- tetragonal Ba2HfNbSe6 [P4/mmm, #123]: MACE-MPA-0 (machine-learned potential) bulk modulus 60 GPa
- MgSc2SiSe6 [R-3]: HSE06 elastic constant C33 111.9 GPa, elastic constant C44 26.30 GPa, Poisson's ratio (Hill average) 0.281, longitudinal speed of sound in a polycrystal 4.461 km/s, transverse speed of sound in a polycrystal 2.461 km/s, elastic Debye temperature 288.5 K
- tetragonal ScPb2VO6 [P4/mmm, #123]: LDA density of states within about 0.2 eV of the Fermi level 0.069 states/eV per atom
- rhombohedral Pd3Co2AgIn2 [R3m, #160]: optPBE-vdW density of states within about 0.2 eV of the Fermi level 1.222 states/eV per atom, spin polarisation near the Fermi level -70.32 %, largest spin moment on one atom 1.677 μB
- TiVPtS6 [Cm], on the lattice of TiVPtSe6: MS-B86bl largest spin moment on one atom 1.242 μB
- trigonal Ta2HfGe3C6 [P3m1, #156]: PBEsol+SOC density of states within about 0.4 eV of the Fermi level 0.298 states/eV per atom
- monoclinic La2FeRu2Ni [C2/m, #12]: r2SCAN net magnetic moment 0.5 μB per atom
- MgCdBe2Se4 [P3m1]: r2SCAN formation energy -0.9 eV per atom
- Ti2Pt3 [Cmcm]: SOGGA density of states within about 0.2 eV of the Fermi level 0.647 states/eV per atom
- Lu2C [P-3m1], on the lattice of Sc2C: r2SCAN elastic constant C44 -14.25 GPa
- rhombohedral TaVW2C3 [R3m, #160]: PBEsol volume 11 Å³ per atom
- rhombohedral Ag3Mn3VTe8 [R-3m, #166]: r2SCAN density of states within about 0.4 eV of the Fermi level 0.426 states/eV per atom, spin polarisation near the Fermi level 71.46 %, shear modulus (Hill average) 17.04 GPa, Young's modulus (Hill average) 45.82 GPa, elastic constant C11 74.61 GPa, elastic constant C12 31.85 GPa
- orthorhombic Ca2VO4 [Pbam, #55], no spin: r2SCAN energy relative to the ferromagnetic start 625.7 meV per V atom
- trigonal InPbGaF6 [P312, #149]: HSE06+BSE binding energy of the lowest direct exciton 1.088 eV, energy of the lowest bright exciton 3.239 eV, onset of strong absorption (10 per μm) 3.110 eV, reflectance at 589 nm 10.63 %, refractive index at 589 nm 1.968
- Pd2Co3Ni2 [R3m]: r2SCAN volume 12 Å³ per atom
- monoclinic KMgCuSe2 [P2/c, #13]: PBEsol density 3.709 g/cm³, mean distance to the nearest neighbour 2.543 Å, lattice constant a 7.420 Å, lattice constant b 5.534 Å, lattice constant c 6.541 Å, β of the conventional cell 108.2 °
- Al4BN4P [R3m]: vdW-DF calculated band gap 0.0 eV
- orthorhombic Cd2La3YO8 [Amm2, #38]: PBEsol mean electron effective mass 0.63 electron masses
- monoclinic PdNiGe2 [P21/m, #11], at 6 GPa: PBEsol calculated band gap 0.0 eV
- tetragonal BaLuTe2F [P4/mmm, #123]: LDA volume 29 Å³ per atom
- orthorhombic SO2 [Aea2, #41], at 0.5 GPa: LDA volume 14 Å³ per atom [experiment: SO2 (Aea2) at ambient pressure: volume = 18.45 Å³/atom (143 K, diffraction)]
- monoclinic Mg2AgGaTe3Se [Cc, #9]: AM05 (remark: doubtful: it includes the strain energy of another functional's geometry) formation energy -0.5 eV per atom
- Pb2SeBr2 [R-3m], -2.4% uniaxial strain along [1-100]: HSE06 calculated band gap 2.0 eV
- tetragonal CoPtNi2 [P4/mmm, #123]: PET-OMat-S (machine-learned potential) (remark: without LO-TO splitting) highest zone-center phonon frequency 239 cm⁻¹
- tetragonal Sc2CrCu9 [P4/mmm, #123]: PBEsol density of states within about 0.4 eV of the Fermi level 0.658 states/eV per atom, spin polarisation near the Fermi level -0.46 %, largest spin moment on one atom 3.396 μB
- SrMnWO6 [P312]: PBEsol formation energy -2.4 eV per atom
- cubic In3S4 [Fd-3m, #227], +2% biaxial strain in the (001) plane: r2SCAN calculated band gap 0.0 eV
- monoclinic Y2Co2CAl2 [C2/m, #12], on the lattice of Y2Co2CSn2: PBEsol density of states within about 0.2 eV of the Fermi level 0.574 states/eV per atom
- orthorhombic Cd4N2Se [Cmcm, #63]: PBEsol density of states within about 0.4 eV of the Fermi level 0.105 states/eV per atom
- HfPtO4 [Cmmm], started as Cmmm: SevenNet-0+D3(BJ) (machine-learned potential) lowest optical phonon at the zone centre (negative if imaginary) 91.85 cm⁻¹
- trigonal NbW4Si3C8 [P3m1, #156]: MS-B86bl formation energy 0.4 eV per atom
- As7PS12 [Pm], on the lattice of Sb7PS12: rev-vdW-DF2 calculated smallest direct gap 0.666 eV